Simulation summary

r2SCAN+rVV10 predicts that Sb2SeS2 in Pnma (remark: has imaginary modes; without LO-TO splitting) has a maximum zone-center phonon frequency (no LO-TO splitting) of 307 cm^-1. DFT-r2SCAN predicts that defect chalcopyrite CdAl2S4 in I-4 (remark: without LO-TO splitting) has a maximum zone-center phonon frequency (no LO-TO splitting) of 449 cm^-1. In the lab, CdAl2S4 (I-4) shows a highest zone-centre phonon of 449 cm⁻¹ (single crystal, Raman scattering). DFT-r2SCAN gives NaPr2S2O8F3 in C2/c, #15 (remark: without LO-TO splitting) a maximum zone-center phonon frequency (no LO-TO splitting) of 1177 cm^-1. DFT-r2SCAN predicts that antimonous sulfate in R-3, #148 (remark: without LO-TO splitting) has a maximum zone-center phonon frequency (no LO-TO splitting) of 1265 cm^-1. DFT-r2SCAN gives TaAgS3 in Cmcm, #63 (remark: without LO-TO splitting) a maximum zone-center phonon frequency (no LO-TO splitting) of 388 cm^-1. r2SCAN+rVV10 gives tungsten(IV) telluride in R3m, #160 (remark: without LO-TO splitting) a maximum zone-center phonon frequency (no LO-TO splitting) of 244 cm^-1. DFT-r2SCAN gives Cu2Mg(PO4)2 in P1 (remark: without LO-TO splitting) a maximum zone-center phonon frequency (no LO-TO splitting) of 1131 cm^-1. r2SCAN+rVV10 predicts that DyH6P3O6 in C2/m, #12 (remark: has imaginary modes; without LO-TO splitting) has a maximum zone-center phonon frequency (no LO-TO splitting) of 2477 cm^-1. DFT-r2SCAN gives CaAg2Se2O6 in C2/m, #12 (remark: has imaginary modes; without LO-TO splitting) a maximum zone-center phonon frequency (no LO-TO splitting) of 815 cm^-1. r2SCAN+U predicts that orthorhombic CoLa2O4 (remark: without LO-TO splitting) has a maximum zone-center phonon frequency (no LO-TO splitting) of 686 cm^-1. r2SCAN+rVV10 gives Sn5S6 in C2/m, #12 (remark: without LO-TO splitting) a maximum zone-center phonon frequency (no LO-TO splitting) of 219 cm^-1. r2SCAN+U predicts that fredrikssonite (Mg2MnO5B) (remark: without LO-TO splitting) has a maximum zone-center phonon frequency (no LO-TO splitting) of 1350 cm^-1. DFT-r2SCAN predicts that PbBa4O5 in I4, #79 (remark: has imaginary modes; without LO-TO splitting) has a maximum zone-center phonon frequency (no LO-TO splitting) of 405 cm^-1. DFT-r2SCAN gives Ti2O9P2 in C2/m, #12 (remark: without LO-TO splitting) a maximum zone-center phonon frequency (no LO-TO splitting) of 1149 cm^-1. DFT-r2SCAN predicts that Ni3Mo in Pmmn, #59 (remark: without LO-TO splitting) has a maximum zone-center phonon frequency (no LO-TO splitting) of 275 cm^-1. r2SCAN+rVV10 gives Al2RaBr8 in P2/c, #13 (remark: without LO-TO splitting) a maximum zone-center phonon frequency (no LO-TO splitting) of 426 cm^-1. DFT-r2SCAN predicts that zinc titanium nitride in Pna2_1, #33 (remark: without LO-TO splitting) has a maximum zone-center phonon frequency (no LO-TO splitting) of 770 cm^-1. r2SCAN+U predicts that MoTiCrO6 in P4_2nm, #102 (remark: without LO-TO splitting) has a maximum zone-center phonon frequency (no LO-TO splitting) of 800 cm^-1. DFT-r2SCAN gives chalcopyrite Ga0.5Al0.5As (remark: without LO-TO splitting) a maximum zone-center phonon frequency (no LO-TO splitting) of 365 cm^-1. r2SCAN+U predicts that Cr4OF11 in C2, #5 (remark: without LO-TO splitting) has a maximum zone-center phonon frequency (no LO-TO splitting) of 650 cm^-1. r2SCAN+rVV10 gives Mg(NO3)2·2H2O in P2_1/c, #14 (remark: without LO-TO splitting) a maximum zone-center phonon frequency (no LO-TO splitting) of 3683 cm^-1. DFT-r2SCAN gives Cr4MnAgSe8 in F-43m, #216 (remark: without LO-TO splitting) a maximum zone-center phonon frequency (no LO-TO splitting) of 273 cm^-1. DFT-r2SCAN predicts that CaAlO(BO3) in Ccc2 (remark: without LO-TO splitting) has a maximum zone-center phonon frequency (no LO-TO splitting) of 1383 cm^-1. DFT-r2SCAN predicts that CuSr2Ge2O7 in P-42_1m, #113 (remark: without LO-TO splitting) has a maximum zone-center phonon frequency (no LO-TO splitting) of 837 cm^-1.